CdCu2S3SeSi in Cm by DFT-PBEsol => lowest optical-branch frequency at the BZ center (negative for an imaginary mode) 53.27 cm-1
Pt3V in Pmmn by PET-OMat-S (machine-learned potential) => average volume per atom 15 Å3/atom [experiment: Pt3V (Pm-3m): volume 14.49 Å³/atom (diffraction)]
Cr4Sn in I4/m by DFT (r2SCAN) => mean density of states in a window of roughly ±0.2 eV centred on E_F 0.476 states/eV per atom, Hill shear modulus 115.9 GPa, Young's modulus (Voigt–Reuss–Hill average) 296.1 GPa, elastic stiffness c11 374.4 GPa, elastic stiffness c12 136.2 GPa, elastic stiffness c13 147.4 GPa
Nb3PbC in Cmcm by PET-OMat-S (machine-learned potential) => enthalpy of formation -0.2 eV/atom
Cl4H2Sn2 in P21/c by r2SCAN+rVV10 => enthalpy of formation -0.7 eV/atom
orthorhombic SnTi3, ε_biax = -1.5% in the (001) plane by DFT (r2SCAN) => length of lattice vector a 5.647 angstrom, b-axis lattice constant 10.33 angstrom, c-axis length 4.781 angstrom, density ρ 6.245 g/cm^3, mean nearest-neighbour (NN) spacing 2.780 angstrom, smallest first-neighbour distance of titanium 2.734 angstrom [experiment: SnTi3 (Cmcm): a = 5.87, b = 10.37, c = 4.76 Å (93 K, powder X-ray diffraction, on the paper's own axes); unstrained SnTi3 (P63/mmc): density 6 g/cm³]
Mo2Se3Te5W2 in Cm, at a pressure of 8 GPa by GW (G0W0@r2SCAN) => computed direct band gap 1.237 eV
Ba3N in Cmme by DFT (r2SCAN) => mean density of states in a window of roughly ±0.2 eV centred on E_F 1.028 states/eV per atom
AgLiP2Sr2 in P-6m2 by DFT (r2SCAN) => enthalpy of formation -1.0 eV/atom
C5Mo2Si2Ta in P3m1 by PET-OMAD-S (machine-learned potential) => average volume per atom 12 Å3/atom
AgInZr in P-62m by WC (remark: doubtful: it includes the strain energy of another functional's geometry) => enthalpy of formation -0.2 eV/atom
Hf2N6Nb3Ru in Amm2 by DFT (r2SCAN) => enthalpy of formation -1.1 eV/atom
Mg2NiSe4 in Imma by PET-OMAD-S (machine-learned potential) => Hill shear modulus 11.10 GPa, Young's modulus (Voigt–Reuss–Hill average) 31.28 GPa, polycrystalline Poisson's ratio ν (Hill average) 0.409, longitudinal wave speed c_L in a polycrystal 3.953 km/s, isotropic aggregate V_S 1.549 km/s, Debye characteristic temperature from elastic data 187.4 K
BaH4O4P2 in Ccce, uniaxially strained by -1% along [001] by HSE06+D3(BJ) => effective mass of electrons 0.71 m_e
IrRhSr2Zn4 in Amm2 by hybrid DFT (HSE06) => enthalpy of formation -0.4 eV/atom
Fe3Sn3V2 in Pmmm by DFT-PBEsol => enthalpy of formation 0.1 eV/atom